First-principles data

YScInN3 (P3m1), -3% uniaxial strain along [0001] by r2SCAN -> calculated lowest direct bandgap 2.512 eV
LaAlO3 (P3m1) by r²SCAN+rVV10 -> calculated lowest direct bandgap 3.336 eV; vs measured: LaAlO3 (perovskite, R-3c): band gap = 5.6 eV
Ga5P2As3 (Cm), [100] axis strained by +4.5%, remaining dimensions unchanged by PBE -> calculated lowest direct bandgap 0.538 eV; vs measured: unstrained GaAs0.6P0.4 (alloy, F-43m): band gap = 1.91 eV (300 K)
PtS2 (P6_3mc) by HSE06 -> calculated lowest direct bandgap 1.728 eV
WPtS4 (C2/m), at 3 GPa by HSE03 -> calculated lowest direct bandgap 0.747 eV
La2PbHfO6 (R-3) by HSE03 -> calculated lowest direct bandgap 3.578 eV
Ga2AlP2Sb (Imm2), -2.25% biaxial strain in the (001) plane by HSE06+D3(BJ) -> calculated lowest direct bandgap 1.525 eV
KBe2BO3F2 (R32), pressure: 5 GPa by r2SCAN -> calculated lowest direct bandgap 8.168 eV; vs measured: KBe2BO3F2 (R32) at ambient pressure: optical gap = 8.43 eV (UV absorption edge)